{"formula": "NaInTiF₆", "sg": "P312", "xc": "r²SCAN", "mean atomic volume [Å3/atom]": 17.0}
{"formula": "C4Br6", "sg": "R-3m", "case": "at 4.5 GPa", "xc": "r2SCAN+D4", "electron band mass [m0]": 0.90}
{"formula": "Cd₂Hg₂Se₃Te", "sg": "P3m1", "xc": "Stillinger-Weber (force field)", "K_0 [GPa]": 49}
{"formula": "Cs₂ScAlF₄Cl₄", "sg": "I4/mmm", "xc": "GGA-PBEsol", "mean atomic volume [Å3/atom]": 21.9}
{"formula": "Co₃Ag₂Cu", "sg": "C2/m", "xc": "PBEsol+DMFT", "largest long-lived d-shell local moment in the paramagnetic state [μB]": 1.205, "maximum instantaneous local moment of a d shell [μB]": 1.731, "quasiparticle mass enhancement factor m*/m_b": 3.502}
{"formula": "PbReF₆", "sg": "R3̄", "xc": "r²SCAN", "remark": "doubtful: it includes the strain energy of another functional's geometry", "ΔH_f [eV/atom]": -2.42}
{"formula": "In₅GaAs₂Sb₄", "sg": "Cm", "case": "under biaxial strain of +1% in the (010) plane", "xc": "PET-OMat-S (machine-learned potential)", "strain energy E_s [meV atom⁻¹]": 1.678, "mean in-plane stress σ_∥ (positive = tensile) [GPa]": 0.801}
{"formula": "MoRu₄Co₃", "sg": "Cmm2", "case": "at 4.5 GPa", "xc": "PBEsol+DMFT", "largest long-lived d-shell local moment in the paramagnetic state [μB]": 0.366, "maximum instantaneous local moment of a d shell [μB]": 1.774, "quasiparticle mass enhancement factor m*/m_b": 1.445}
{"formula": "Co6ZrSi4", "sg": "P-6m2", "xc": "HSE", "density of states N(E) averaged over approximately E_F ± 0.4 eV [states/eV per atom]": 0.283}
{"formula": "RbAu₂PSe₄", "sg": "I222", "xc": "PET-MAD-S 1.6 (machine-learned potential)", "mean atomic volume [Å3/atom]": 29.3}
{"formula": "tungsten mononitride", "sg": "C2/m", "xc": "GGA-PBEsol", "minimum distance from W to any other atom [Å]": 2.069}
{"formula": "Ru₃PtNiAl₅", "sg": "P4mm", "xc": "SevenNet-l3i5 (machine-learned potential)", "lowest zone-center optical phonon frequency (negative if imaginary) [cm^-1]": 39.40}
{"formula": "Hf₃Ti₃CoSb₂", "sg": "P6̄2m", "xc": "rSCAN", "density of states N(E) averaged over approximately E_F ± 0.2 eV [states/eV per atom]": 0.684}
{"formula": "InAlPBi", "sg": "P3m1", "xc": "PBEsol+D3(BJ)", "mean atomic volume [Å3/atom]": 26.9}
{"formula": "RuFeCo4", "sg": "Pmmm", "xc": "GGA-PBEsol", "mean atomic volume [Å3/atom]": 10.9}
{"formula": "C₂H₆Hg", "sg": "P2₁/c", "case": "at 2 GPa", "xc": "PBEsol+D3(BJ)", "mean atomic volume [Å3/atom]": 8.4}
{"formula": "Mg₂ScPd₉", "sg": "R3̄m", "case": "at 16 GPa", "xc": "GGA-PBEsol", "mean atomic volume [Å3/atom]": 15.2}
{"formula": "cobalt monogermanide", "sg": "P6₃/mmc", "case": "initial structure: P63/mmc", "measured": "CoGe (P213): band gap = 0 eV (metallic, no gap)", "xc": "HSE12s", "theoretical bandgap [eV]": 0.00}
{"formula": "Y2MnS4", "sg": "Fd-3m", "case": "+3% uniaxial strain along [001], other dimensions held", "xc": "PBEsol+DMFT", "theoretical bandgap [eV]": 1.86}
{"formula": "Sb3AlN2As2", "sg": "P3m1", "xc": "B3LYP", "theoretical minimum direct energy gap [eV]": 1.015}
{"formula": "AlCuSSe", "sg": "C2/m", "xc": "PET-OMAD-S (machine-learned potential)", "K_0 [GPa]": 75}
{"formula": "La3Al15Ge5O37", "sg": "Cc", "xc": "GGA-PBEsol", "remark": "doubtful: the cell isn't fully relaxed", "ΔH_f [eV/atom]": -2.70}
{"formula": "RbMgCuTe2", "sg": "I-4m2", "case": "+3% uniaxial strain along [110], other dimensions held", "xc": "HSE", "remark": "doubtful", "directionally averaged hole effective mass (harmonic mean) [m0]": 0.712}
{"formula": "ordered SnS₀.₅Te₀.₅", "sg": "P4/mmm", "xc": "rev-vdW-DF2", "relative energy vs. the Amm2 polymorph [meV atom⁻¹]": 22.08}